Computed values

[r2SCAN] Lu₂Ni₂I in P6₃/mmc: formation enthalpy = -0.67 eV per atom
[r2SCAN] Zn₃Ge₇P₆ in I4̄3m: K0 = 80 GPa
[TASK] AlHfTaN₄ in P2₁/c: calculated energy difference ΔEg between the smallest direct and fundamental band gaps in TASK = 0.56 eV
[r²SCAN+rVV10] Mg₂ZnBeTe₄ in I4̄: mass density = 4.53 g/cm3, ΔE vs. competing phases = 28 meV atom⁻¹, cohesive energy of the solid = 3.14 eV per atom
[r²SCAN+rVV10] RbY₂AgSe₄ in Cmcm: formation enthalpy = -1.72 eV per atom
[r2SCAN] ordered Cd₀.₂₅Zn₀.₇₅O in Pmn2₁: electronic part of the relative permittivity at the r²SCAN level = 4.97
[r2SCAN] AgNbO2F2 in Cmmm: K0 = 85 GPa
[r²SCAN+rVV10] K2B3C3 in P321: volume per atom = 22.6 Å^3/atom
[r²SCAN+rVV10] Mn₃Sc₂Te₃O₁₈ in R32: K0 = 142 GPa
[r²SCAN+rVV10] Nd₇B₈C₈TeSeS₃ in Aea2 (remark: with most of the surface rearranged): ECS flatness = 3.51, Wulff area fraction of the main facet family = 61 %, mean specific surface energy of the Wulff polyhedron = 0.83 J/m2, formation energy at a particle size of 5 nm = -0.869 eV per atom, Wulff shape sphericity Ψ = 0.71
[HSE06+D3] Na₂Se in P6₃/mmc: formation enthalpy = -1.06 eV per atom [expt.: Na2Se (Fm-3m): formation enthalpy = -343 kJ/mol (reaction calorimetry in liquid ammonia)]
[r²SCAN+rVV10] ordered BeTe₀.₂₅Se₀.₇₅ in R3m: formation enthalpy = -0.79 eV per atom
[r2SCAN] Ni₂CoGa in I4/mmm: K0 = 195 GPa
[r2SCAN] ReZn₅Al in Immm: volume per atom = 15.2 Å^3/atom
[r2SCAN] AlB2-type CrB₂: largest local moment = 1.91 μB, saturation magnetization = 0.00 T, abs(P(EF)) = 0.00 %, energy advantage of parallel spin alignment over the best alternative arrangement = -28 meV per magnetic atom [expt.: ordered moment = 0.5 μB (hexagonal C32 (AlB2-type), single crystal, for Cr, neutron scattering)]
[r2SCAN] MnFe₃O₂N₃ in P3m1: mass density = 4.88 g/cm3, cohesive energy of the solid = 4.83 eV per atom
[r²SCAN+rVV10] Mn₃In₂Cl₈ in C2/m: elongation of the equilibrium crystal habit = 1.07, ECS flatness = 2.24, Wulff area fraction of the main facet family = 49 %, mean specific surface energy of the Wulff polyhedron = 0.20 J/m2, formation energy at a particle size of 5 nm = -1.400 eV per atom, Wulff shape sphericity Ψ = 0.81
[an optimally tuned hybrid] Li₂MgO₂ in P3̄m1: calculated electronic band gap = 8.50 eV
[r2SCAN] Ta₃V₂BeSi₃ in Pnma: volume per atom = 13.9 Å^3/atom
[r²SCAN+U+rVV10] VO₂F in C2/c: mass density = 3.32 g/cm3, ΔE vs. competing phases = 14 meV atom⁻¹
[r²SCAN+rVV10] Cs12O3Te2 in R-3m: volume per atom = 49.6 Å^3/atom
[r²SCAN+rVV10] Zn₂InTaN₄ in I4̄2m: volume per atom = 13.1 Å^3/atom
[derived from HSE06, and from the study of self-trapping (r²SCAN, with the carrier's self-interaction removed), with any spin-orbit correction] Na₂Sr₃(O₂)₄ in P1̄: calculated Eg (incl. any SOC shift) − STH level depth = 2.20 eV
[r2SCAN] K₃Cr₂V₂F₁₃ in I4/mmm: volume per atom = 12.8 Å^3/atom